crystal & space group & case & method & remark & result & experimental value \\
\hline
Ta2VO6 (tantalum vanadium oxide) & C2/m, no. 12 & F_O defect (next to 1 Ta), 1 in every 24 substituted & r2SCAN+D3(BJ) & - & computed largest eigenvalue gap in the neighborhood of the Fermi level 0.417 eV; computed E_LUMO − E_HOMO 0.417 eV & - \\
stannite Cu2CdSiTe4 & I-42m & - & HISS & - & computed largest eigenvalue gap in the neighborhood of the Fermi level 1.728 eV; computed E_LUMO − E_HOMO 1.728 eV & - \\
beta-Al2TiO5 & Cmcm & P substituting for Al, 1 in 12 & DFT-HSE06 & doubtful: the cell isn't fully relaxed & computed largest eigenvalue gap in the neighborhood of the Fermi level 2.695 eV; computed E_LUMO − E_HOMO 2.695 eV & - \\
monoclinic CaGe2O5 & - & - & LC-ωPBE & - & computed largest eigenvalue gap in the neighborhood of the Fermi level 10.30 eV; computed E_LUMO − E_HOMO 10.30 eV & - \\
ordered PbZr0.5Ti0.5O3 & R3m, no. 160 & - & rev-vdW-DF2 & - & computed largest eigenvalue gap in the neighborhood of the Fermi level 2.560 eV; computed E_LUMO − E_HOMO 2.560 eV & - \\
Al4N3P & Pm, no. 6 & - & DD-r2SCANH & - & computed largest eigenvalue gap in the neighborhood of the Fermi level 1.981 eV; computed E_LUMO − E_HOMO 1.981 eV & - \\
gold(III) phosphate (AuPO4) & C2/c, no. 15 & Se_O defect (site 2 of 2), 6.25% Se-doped & DFT-PBEsol & - & computed largest eigenvalue gap in the neighborhood of the Fermi level 1.943 eV; computed E_LUMO − E_HOMO 1.041 eV & - \\
GdPS & Pnma & Se substituting for S (site 2 of 2), 1 in 16 & DFT-HSE06 & - & computed largest eigenvalue gap in the neighborhood of the Fermi level 0.725 eV; computed E_LUMO − E_HOMO 0.725 eV; net spin magnetisation per cell 112 μB; maximum local spin moment 7.038 μB & - \\
NaSr2LaS4 & P2/m & neutral S vacancy (next to 1 La, 2 Na and 3 Sr), 32-atom cell & DFT-HSE06 & doubtful: the moment doesn't fit the electron count, so bands are partly filled on this k-mesh & computed largest eigenvalue gap in the neighborhood of the Fermi level 1.911 eV; computed E_LUMO − E_HOMO 0.000 eV; net spin magnetisation per cell 1 μB; maximum local spin moment 0.043 μB & - \\
ordered Rb1.5Na0.5BeF4 & P-3m1, no. 164 & Li_Be defect, 12.5% Li-doped & DFT-PBEsol & - & computed largest eigenvalue gap in the neighborhood of the Fermi level 6.651 eV; computed E_LUMO − E_HOMO 0.038 eV & - \\
alpha-lead monoxide & - & Ir_Pb defect, 1 in every 16 substituted & r2SCAN+rVV10 & - & computed largest eigenvalue gap in the neighborhood of the Fermi level 0.542 eV; computed E_LUMO − E_HOMO 0.542 eV & undoped PbO (tetragonal alpha-PbO (litharge), P4/nmm): band gap = 1.8 eV (single crystal, reflectivity) \\
Ge4Sn3Te7 & Cm, no. 8 & - & DFT-HSE06 & - & computed largest eigenvalue gap in the neighborhood of the Fermi level 0.631 eV; computed E_LUMO − E_HOMO 0.631 eV & - \\
As3In6P2Sb & P-4m2, no. 115 & Se_Sb defect, 1 in every 4 substituted & DFT-HSE06 & - & computed largest eigenvalue gap in the neighborhood of the Fermi level 0.304 eV; computed E_LUMO − E_HOMO 0.000 eV & - \\
ordered MgSn0.5Ge0.5N2 & Pmn2_1, no. 31 & Si_Sn defect, 1 in every 4 substituted & r2SCANh & - & computed largest eigenvalue gap in the neighborhood of the Fermi level 2.939 eV; computed E_LUMO − E_HOMO 2.939 eV & - \\
CdZn5Te6 (cadmium zinc telluride) & R3, no. 146 & Ga_Zn defect (site 3 of 3), 1 in every 20 substituted & DD-r2SCANH & - & computed largest eigenvalue gap in the neighborhood of the Fermi level 1.395 eV; maximum local spin moment 0.207 μB & - \\
GaBiO4 & Cmmm & Cl substituting for O (next to 1 Bi and 2 Ga), 1 in 16 & DFT-HSE06 & - & computed largest eigenvalue gap in the neighborhood of the Fermi level 1.820 eV; computed E_LUMO − E_HOMO 0.000 eV & - \\
lutetium scandate (LuScO3) & P6_3/mmc, no. 194 & Y_Sc defect, 1 in every 6 substituted & DD-RSH-CAM & - & computed largest eigenvalue gap in the neighborhood of the Fermi level 6.331 eV; computed E_LUMO − E_HOMO 6.331 eV & - \\
Hg2GeSe4 & I-4 & neutral Ge vacancy, 35-atom cell & SOGGA & - & computed largest eigenvalue gap in the neighborhood of the Fermi level 0.463 eV; computed E_LUMO − E_HOMO 0.463 eV & undoped Hg2GeSe4 (I-4): optical gap = 1.17 eV (at an unstated temperature, by diffuse reflectance) \\
Na2AgTlF6 & R3 & neutral Tl-on-Ag antisite, 40-atom cell & DFT-HSE06 & - & computed largest eigenvalue gap in the neighborhood of the Fermi level 3.244 eV; computed E_LUMO − E_HOMO 3.244 eV & - \\
AtBrGe & P3m1, no. 156 & Se_At defect, 1 in every 9 substituted & rVV10 & - & computed largest eigenvalue gap in the neighborhood of the Fermi level 1.571 eV; computed E_LUMO − E_HOMO 0.000 eV & - \\
MgZn2CrN4 (magnesium zinc chromium nitride) & Pmn2_1, no. 31 & - & DFT-HSE06 & - & computed largest eigenvalue gap in the neighborhood of the Fermi level 2.232 eV; computed E_LUMO − E_HOMO 2.232 eV & - \\
Si2GeSn & P-4m2 & - & DFT-r2SCAN & - & computed largest eigenvalue gap in the neighborhood of the Fermi level 0.428 eV; computed E_LUMO − E_HOMO 0.428 eV & - \\
Sr3SmRhO6 (strontium samarium rhodium oxide) & R-3c, no. 167 & - & DFT-r2SCAN & doubtful: the cell isn't fully relaxed & computed largest eigenvalue gap in the neighborhood of the Fermi level 1.385 eV; computed E_LUMO − E_HOMO 0.000 eV & - \\
NO2SrTa & I4cm, no. 108 & S_N defect, 1 in every 8 substituted & DFT (LDA) & - & computed largest eigenvalue gap in the neighborhood of the Fermi level 1.232 eV; computed E_LUMO − E_HOMO 0.000 eV & undoped NO2SrTa (I4/mcm): optical gap = 2.1 eV (powder, diffuse reflectance onset) \\